Computed values

Within PET-OMat-S (machine-learned potential), PdAuIn2 in #225 (remark: without LO-TO splitting) is found to have a highest zone-center phonon frequency of 122 cm⁻¹.
Within PET-OMAD-S (machine-learned potential), CdHgSTe in #25 (remark: without LO-TO splitting) is found to have a highest zone-center phonon frequency of 259 cm⁻¹.
Within HSE06, GeSnSe2 in P4/mmm (remark: without LO-TO splitting) is found to have a highest zone-center phonon frequency of 107 cm⁻¹.
Within HSE06, TaNi5 in #216 (remark: without LO-TO splitting) is found to have a highest zone-center phonon frequency of 457 cm⁻¹.
Hf2TaSe3Te3 in #156 was studied in r2SCAN+D3(BJ) (remark: without LO-TO splitting), where its highest zone-center phonon frequency equals 228 cm⁻¹.
AgAuN4Te2 in P-1 (+1.5% uniaxial strain along [010]) was studied in HSE06+D3 (remark: without LO-TO splitting), where its highest zone-center phonon frequency equals 2547 cm⁻¹.
SnGeSe3 in #148 was studied in rVV10 (remark: without LO-TO splitting), where its highest zone-center phonon frequency equals 162 cm⁻¹.
ordered Mg0.5Hg0.5S in #166 was studied in PBEsol (remark: without LO-TO splitting), where its highest zone-center phonon frequency equals 382 cm⁻¹.
Within r2SCAN, AgIn2GaF6 in #164 (remark: without LO-TO splitting) is found to have a highest zone-center phonon frequency of 508 cm⁻¹.
Hf2VS3Te3 in P3m1 (on the lattice of Hf2NbS3Te3) was studied in rVV10 (remark: without LO-TO splitting), where its highest zone-center phonon frequency equals 302 cm⁻¹.
Within r2SCAN+D3(BJ), HRhSe2 in #31 (remark: without LO-TO splitting) is found to have a highest zone-center phonon frequency of 2321 cm⁻¹.
ordered PbSe0.5Te0.5 in #25 (+0.8% uniaxial strain parallel to [010]) was studied in GFN1-xTB (tight binding) (remark: without LO-TO splitting), where its highest zone-center phonon frequency equals 140 cm⁻¹.
Mg2Nb2O7 in #12 was studied in PBEsol (remark: without LO-TO splitting), where its highest zone-center phonon frequency equals 914 cm⁻¹.
Within r2SCAN, Rb4SiCN4 in #12 (remark: without LO-TO splitting) is found to have a highest zone-center phonon frequency of 1959 cm⁻¹.
C15 NbCr2 in Fd-3m (+1% biaxial strain in the (001) plane) was studied in MACE-MPA-0 (machine-learned potential) (remark: without LO-TO splitting), where its highest zone-center phonon frequency equals 298 cm⁻¹.
MgInGaTe4 in #82 was studied in r2SCAN (remark: without LO-TO splitting), where its highest zone-center phonon frequency equals 250 cm⁻¹.
In2CF2 in P-3m1 was studied in PBEsol (remark: without LO-TO splitting), where its highest zone-center phonon frequency equals 455 cm⁻¹.
C2ClNO in #2 (at a pressure of 3 GPa) was studied in PET-OMAD-S+D3(BJ) (machine-learned potential) (remark: without LO-TO splitting), where its highest zone-center phonon frequency equals 2266 cm⁻¹.
HfZr2Ru3 in #123 (-4.5% strain along [001], no Poisson relaxation) was studied in MACE-MPA-0 (machine-learned potential) (remark: without LO-TO splitting), where its highest zone-center phonon frequency equals 269 cm⁻¹.
In6AlP7 in #160 was studied in r2SCAN (remark: without LO-TO splitting), where its highest zone-center phonon frequency equals 441 cm⁻¹.
hcp Co in #194 (+4.5% [1-100]/[0001] shear strain) was studied in r2SCAN (remark: doubtful: the cells may differ in a second way, such as a distortion that only some of them made, so their differences needn't come from the stated change; without LO-TO splitting), where its highest zone-center phonon frequency equals 279 cm⁻¹.
Within HSE06, Na3In3SeS5 in #157 (at a pressure of 1.5 GPa) (remark: without LO-TO splitting) is found to have a highest zone-center phonon frequency of 291 cm⁻¹.
In the lab, InN (F-43m) shows a highest zone-centre phonon of 457 cm⁻¹ (film, Raman scattering). Within r2SCAN, InN in P-6m2 (remark: without LO-TO splitting) is found to have a highest zone-center phonon frequency of 302 cm⁻¹.
Within PET-MAD-S 1.6 (machine-learned potential), CsK2RbAu2P2 in Pm (+2% biaxial strain in the (001) plane, other dimensions held) (remark: without LO-TO splitting) is found to have a highest zone-center phonon frequency of 286 cm⁻¹.
MgBi2O6 in P42/mnm was studied in N12 (remark: without LO-TO splitting), where its highest zone-center phonon frequency equals 637 cm⁻¹.
Within SevenNet-l3i5+D3(BJ) (machine-learned potential), SrZnC2O6 in #148 (remark: without LO-TO splitting) is found to have a highest zone-center phonon frequency of 1381 cm⁻¹.
VZn3 in #225 was studied in HSE06 (remark: without LO-TO splitting), where its highest zone-center phonon frequency equals 223 cm⁻¹.
ordered Mg0.6Zn0.4O in #166 (-0.8% biaxial strain parallel to (0001)) was studied in PBEsol (remark: without LO-TO splitting), where its highest zone-center phonon frequency equals 656 cm⁻¹.
Within r2SCAN, InSnF5 in #71 (+0.75% biaxial strain parallel to (001)) (remark: without LO-TO splitting) is found to have a highest zone-center phonon frequency of 576 cm⁻¹.
Within PBEsol, ZnCu2GeTeSe3 in Cm (remark: without LO-TO splitting) is found to have a highest zone-center phonon frequency of 250 cm⁻¹.
TaNi2Al in Fm-3m was studied in PBEsol (remark: without LO-TO splitting), where its highest zone-center phonon frequency equals 303 cm⁻¹.
Ta2Nb2GeSi in #99 (same cell size and shape as Ta2Zr2GeSi) was studied in HSE06 (remark: without LO-TO splitting), where its highest zone-center phonon frequency equals 360 cm⁻¹.